{"formula": "HfZrPtSe6", "sg": "Cm, no. 8", "xc": "hybrid DFT (HSE06)", "theoretical smallest direct gap [eV]": 1.267}
{"formula": "VIr3", "sg": "I4/mmm, no. 139", "xc": "PET-OMat-S (machine-learned potential)", "energy of formation [eV/atom]": -0.41}
{"formula": "Ba6NiCu", "sg": "P-31c", "xc": "hybrid DFT (HSE06)", "elastic constant C33 [GPa]": 26.28, "elastic constant C44 [GPa]": 6.56, "Poisson's ratio (Hill average)": 0.238, "longitudinal speed of sound in a polycrystal [km/s]": 2.368, "transverse speed of sound in a polycrystal [km/s]": 1.389, "elastic Debye temperature [K]": 123.1}
{"formula": "KNaLiAu3P2", "sg": "R3m, no. 160", "xc": "PET-MAD-S 1.6+D3(BJ) (machine-learned potential)", "volume [Å³/atom]": 21.7}
{"formula": "CrAg3", "sg": "Pm-3m, no. 221", "xc": "DFT (r2SCAN)", "density [g/cm³]": 9.062, "mean distance to the nearest neighbour [Å]": 2.898, "lattice constant a [Å]": 4.098, "mean distance from the Cr site to its 12 nearest neighbours [Å]": 2.898}
{"formula": "V2MoIr9", "sg": "P4/mmm, no. 123", "xc": "DFT (r2SCAN)", "energy of formation [eV/atom]": -0.45}
{"formula": "PdSe (palladium(II) selenide)", "sg": "R-3m, no. 166", "case": "constrained to the PtSe lattice", "xc": "hybrid DFT (HSE06)", "density of states within about 0.2 eV of the Fermi level [states/eV per atom]": 0.435, "mean Fermi velocity [10⁵ m/s]": 7.825}
{"formula": "MnPt2Ni8", "sg": "C2/m, no. 12", "xc": "DFT (PBEsol)", "mean distance from the Mn site to its 12 nearest neighbours [Å]": 2.496}
{"formula": "Sc4AuAg2In", "sg": "R-3m, no. 166", "xc": "PET-OMAD-S (machine-learned potential)", "lowest optical phonon at the zone centre (negative if imaginary) [cm⁻¹]": 39.74}
{"formula": "CsMnF6", "sg": "R-3m, no. 166", "xc": "DFT (r2SCAN)", "net moment [μB/atom]": 0.25}
{"formula": "BeAg2SiTe4", "sg": "I-42m, no. 121", "xc": "DFT (PBEsol)", "energy of formation [eV/atom]": -0.06}
{"formula": "Al6P3AsSb2", "sg": "P3m1", "xc": "DFT (r2SCAN)", "volume [Å³/atom]": 23.7}
{"formula": "Cu2CoSnS4 (copper cobalt tin sulfide)", "sg": "Fmm2, no. 42", "case": "-2% [010] uniaxial strain", "lab value": "unstrained Cu2CoSnS4 (I-42m): volume = 19.63 Å³/atom (diffraction)", "xc": "DFT (PBEsol)", "volume [Å³/atom]": 18.5}
{"formula": "BaNi3Si", "sg": "P4/nmm, no. 129", "case": "constrained to the BaAu3Si lattice", "xc": "DFT (r2SCAN)", "elastic constant C44 [GPa]": 24.14, "largest spin moment on one atom [μB]": 0.802}
{"formula": "Cu2Ag", "sg": "C2/m", "xc": "PET-OMat-S (machine-learned potential)", "energy of formation [eV/atom]": 0.07}
{"formula": "Zr3CN2", "sg": "P6_3/mmc, no. 194", "xc": "DFT (r2SCAN)", "density [g/cm³]": 6.994, "mean distance to the nearest neighbour [Å]": 2.299, "lattice constant a [Å]": 3.219, "lattice constant c [Å]": 16.60}